DFT results

When PaIBr6 (C2/m) is calculated with r²SCAN+rVV10 shifted to the HSE06 gap, the index of refraction at 10° to the a-axis for a wavelength of 589 nm is 1.91, the real part of the refractive index for E ∥ b at 589 nm is 1.99 and the refractive index at 589 nm approximately along c* is 2.62. When AlZn₂Sc (Amm2, #38) is calculated with r²SCAN, the DOS at the Fermi level is 0.50 per eV per atom. We ran HSE06 on ScNaRb₂Cl₆ (Fm3̄m, #225) and found that its computed band gap is 5.54 eV. We ran r²SCAN+U on Ba3Fe2NpO9 (P-3m1) and found that its nearest-neighbour Fe–O distance is 1.97 Å, its nearest-neighbour Np–O distance is 2.07 Å and its nearest-neighbour Ba–O distance is 2.83 Å. When Sr3La2N4 (C2/m) is calculated with r²SCAN, the shear modulus is 28.9 GPa, the elastic modulus (E) is 72.6 GPa, the Poisson ratio is 0.26, the mass per unit volume is 5.09 g/cm³, the B is 45.4 GPa and the elastic anisotropy index Aᵁ is 1.1. We ran r²SCAN on Cr5N6 (P63/mcm) and found that its solar absorptivity of the opaque material is 51 %, its visible transmittance T_vis at a film thickness of 10 nm is 22 %, its bandwidth of hyperbolic dispersion is 0.00 eV and its absorptive part ε2 of the interband dielectric function averaged from 800 to 2500 nm is 14. When NbV2Rh3 (P4/mmm) is calculated with r²SCAN, the computed band gap is 0.00 eV. We ran r²SCAN+rVV10 on potassium tetrachloroiodate (KICl₄) (I4/mcm, #140) and found that its volume is 30.7 Å^3/atom. Experimentally, KICl4 (P21/c) has a volume of 32.35 Å³/atom (diffraction). When Cu₂LiO₂ (Pnma, #62) is calculated with r²SCAN, the computed band gap is 0.74 eV. We ran r²SCAN on Mg2Zn2Ga7 (C2/m) and found that its E_f is 0.03 eV atom⁻¹. When orthorhombic arsenic(V) oxide is calculated with r²SCAN, the volume is 12.2 Å^3/atom. As measured, it has a volume of 12.07 Å³/atom (diffraction). We ran r²SCAN+rVV10 shifted to the HSE06 gap on C15H11IO4 (P-1) and found that its photon energy at which the direct absorption coefficient reaches 1 μm⁻¹ is 3.70 eV, its computed absorption edge offset above Eg is 0.03 eV, its photon energy at which the direct absorption coefficient reaches 10 μm⁻¹ is 3.93 eV, its direct absorption coefficient at 589 nm is 0.00 per μm and its maximum theoretical PV efficiency for a 0.5-micrometer-thick absorber (direct absorption only) is 0.6 %. We ran r²SCAN+U on FeNd₂LiO₆ (R3̄, #148) and found that its effective mass of electrons is 3.00 m₀. We ran r²SCAN on In₆Zn₃Sr₂ (P6̄2m, #189) and found that its Drude plasma energy ħΩ_p is 3.31 eV, its Fermi velocity vF (rms) is 6.08 ×10⁵ m/s, its resistivity–mean free path product (ρλ) is 29.5 ×10⁻¹⁶ Ω m², its minimum plasma frequency is 2.80 eV, its maximum plasma frequency is 4.14 eV and its product of resistivity and electron mean free path along the most favourable axis is 17.7 ×10⁻¹⁶ Ω m². When Ba₅Ta₂O₁₁ (C2/c, #15) is calculated with r²SCAN, the bulk modulus divided by modulus of rigidity is 2.14, the longitudinal sound velocity is 4.42 km s⁻¹, the speed of sound (transverse waves) is 2.37 km s⁻¹, the average acoustic velocity is 2.65 km s⁻¹, the Debye temperature (ΘD) is 312 K and the minimal lattice thermal conductivity (k_min) is 0.80 W/m·K. When GaCu₂NdSr₂O₇ (Ima2, #46) is calculated with r²SCAN, the effective mass of electrons is 0.99 m₀. We ran r²SCAN on IrRhV (Cmcm, #63) and found that its reflectance dip wavelength is 720 nm and its reflectivity at the dip wavelength is 66 %. We ran r²SCAN+U on Mo₃Ni₂O₈ (P6₃mc, #186) and found that its bulk modulus B is 192 GPa. We ran HSE06 on C10H20N2O2 (P-1) and found that its computed smallest valence-to-conduction band separation at the same k-point is 5.93 eV and its computed band gap including spin-orbit coupling is 5.93 eV. When InAgMg₂ (Pmm2, #25) is calculated with r²SCAN, the bandwidth of hyperbolic dispersion is 0.00 eV and the absorptive part ε2 of the interband dielectric function averaged from 800 to 2500 nm is 57. When Nb₂ZrSb (Cmcm, #63) is calculated with r²SCAN, the Zr 4d orbital occupancy per atom is 3.3, the DOS-weighted average of E − EF over occupied Zr 4d states is -2.09 eV, the Nb 4d orbital occupancy per atom is 4.2, the DOS-weighted average of E − EF over occupied Nb 4d states is -1.82 eV, the Sb 5s orbital occupancy per atom is 1.4 and the DOS-weighted average of E − EF over occupied Sb 5s states is -10.57 eV. When FeMgP (P4/nmm, #129) is calculated with r²SCAN, the DOS at the Fermi level is 0.033 per eV per atom. When Cs₂AgC₂O₆ (C2/m, #12) is calculated with r²SCAN shifted to the HSE06 gap, the real part of the refractive index for E ∥ b at 589 nm is 1.21, the refractive index at 589 nm for light polarized along a is 1.65 and the refractive index at 589 nm normal to the ab plane is 1.86. We ran r²SCAN on Sn₂MgSr₂ (C2/m, #12) and found that its shear modulus is 27.1 GPa, its elastic modulus (E) is 65.4 GPa, its Poisson ratio is 0.21, its mass per unit volume is 4.55 g/cm³, its B is 36.9 GPa and its elastic anisotropy index Aᵁ is 0.32. When PdTi₂N (P6₃/mmc, #194) is calculated with r²SCAN, the DOS at the Fermi level is 0.78 per eV per atom. When PtIrRuNi (P4mm, #99) is calculated with r²SCAN, the reflectance at 450 nm is 72 %, the reflectance at 550 nm is 76 %, the reflectance at 633 nm is 77 % and the reflectance at 650 nm is 77 %. When CoMgY₃ (P1̄, #2) is calculated with r²SCAN, the E_f is -0.04 eV atom⁻¹. We ran r²SCAN on InAuNb₂ (I4/mmm, #139) and found that its reflectance at 450 nm is 55 %, its reflectance at 550 nm is 53 %, its reflectance at 633 nm is 51 % and its reflectance at 650 nm is 51 %. We ran r²SCAN+U+rVV10 on Cu₃Se₂O₆Br₂ (C2/m, #12) and found that its mean Cu Bader volume is 10.8 Å^3, its mean Se Bader volume is 16.3 Å^3, its mean Br Bader volume is 34.5 Å^3 and its mean O Bader volume is 12.6 Å^3. When Zn₄Ni₃ (P6₃/m, #176) is calculated with r²SCAN, the mean Ni Bader volume is 12.1 Å^3 and the mean Zn Bader volume is 11.8 Å^3. We ran r²SCAN on V12Ga3Sb (Pmmm) and found that its minimum V–V interatomic distance is 2.28 Å, its nearest-neighbour V–Ga distance is 2.64 Å and its nearest-neighbour V–Sb distance is 2.73 Å. When La₃AsO₃ (R3̄, #148) is calculated with r²SCAN, the C15 is -6.2 GPa.